Task: estimate the DFT-HSE06 result for CaO₆Sc₂Si (Cc).
Answer: volume 12.6 Å³ per atom

Q: What does HSEsol give for Re₃Si (Fm3̄m)?
A: The volume is 13.7 Å³ per atom.

Q: What does DFT-HSE06 give for dipotassium ditelluride (Pbam)?
A: The volume is 36.7 Å³ per atom.
In experiments on KTe (P63/mmc), the volume is 42.70 Å³/atom (diffraction).

Q: What does SCAN give for Ba2SnTiO6 (Fm-3m)?
A: The volume is 13.4 Å³ per atom.

Q: What does rev-vdW-DF2 give for TiPtSe2Te2 (Cm)?
A: The volume is 23.8 Å³ per atom.

Q: What does rev-vdW-DF2 give for Sb4Te3 (R-3m)?
A: The volume is 32.2 Å³ per atom.
Experimentally, it has a volume of 31.50 Å³/atom (293 K, diffraction).

Task: estimate the DFT (LDA) result for AsGa₂P (Cm) (+1% biaxial strain parallel to (010)).
Answer: volume 21.2 Å³ per atom

Task: estimate the vdW-DF result for Cs2PdF6 (Fm-3m).
Answer: volume 20.5 Å³ per atom
Measurements on it find a volume of 20.25 Å³/atom (diffraction).

Q: What does SevenNet-0 (machine-learned potential) give for CrMoN₃V (P3m1)?
A: The volume is 9.3 Å³ per atom.

Q: What does DFT-PBEsol give for As₂Ca₄CdMgP₂ (Cm) (-0.5% biaxial strain parallel to (001))?
A: The volume is 23.8 Å³ per atom.

Q: What does MACE-MPA-0 (machine-learned potential) give for FeCo3Ni3 (Cm)?
A: The volume is 11.1 Å³ per atom.

Q: What does DFT-PBEsol give for Cu₉GaSc₂ (P4/mmm)?
A: The volume is 13.2 Å³ per atom.

Task: estimate the DFT-r2SCAN result for SrPt2O6 (P-31m).
Answer: volume 14.2 Å³ per atom

Task: estimate the DFT-PBEsol result for Ag₂AsMn₂S₆ (C2/m) (ferromagnetic (001) planes stacked antiferromagnetically).
Answer: volume 19.1 Å³ per atom

Task: estimate the PET-OMAD-S (machine-learned potential) result for Cd₃InPd₁₈Ta₂ (I4mm).
Answer: volume 15.3 Å³ per atom

Task: estimate the r²SCAN+SOC result for Hf₃Nb₃Pt₂ (Pmm2).
Answer: volume 18.2 Å³ per atom

Q: What does DFT-PBEsol give for Fe₇Sn (I4/mmm) (under uniaxial strain of -3% in the [001] direction)?
A: The volume is 12.0 Å³ per atom.

Q: What does rev-vdW-DF2 give for AlGaSe₃ (Cmc2₁)?
A: The volume is 23.6 Å³ per atom.

Task: estimate the DFT-r2SCAN result for ditantalum carbide (Pnma).
Answer: volume 13.8 Å³ per atom
As measured, Ta2C (P-3m1) has a volume of 13.77 Å³/atom (293 K, diffraction).

Task: estimate the rVV10 result for Br₈C₁₀N₂ (P2₁/c) (external pressure of 2 GPa).
Answer: volume 18.2 Å³ per atom

Task: estimate the CHGNet 0.3.0 (machine-learned potential) result for Co₆Si₄Ti (P6̄m2).
Answer: volume 11.7 Å³ per atom

Q: What does DFT (LDA) give for CZr₆ (P3̄1m)?
A: The volume is 19.9 Å³ per atom.

Task: estimate the DFT (LDA) result for Hg2CuTi-type CoGeMn₂ (-0.75% biaxial strain parallel to (001)).
Answer: volume 10.8 Å³ per atom

Q: What does PET-OMAD-S (machine-learned potential) give for tantalum monoarsenide (P6₃/mmc)?
A: The volume is 21.2 Å³ per atom.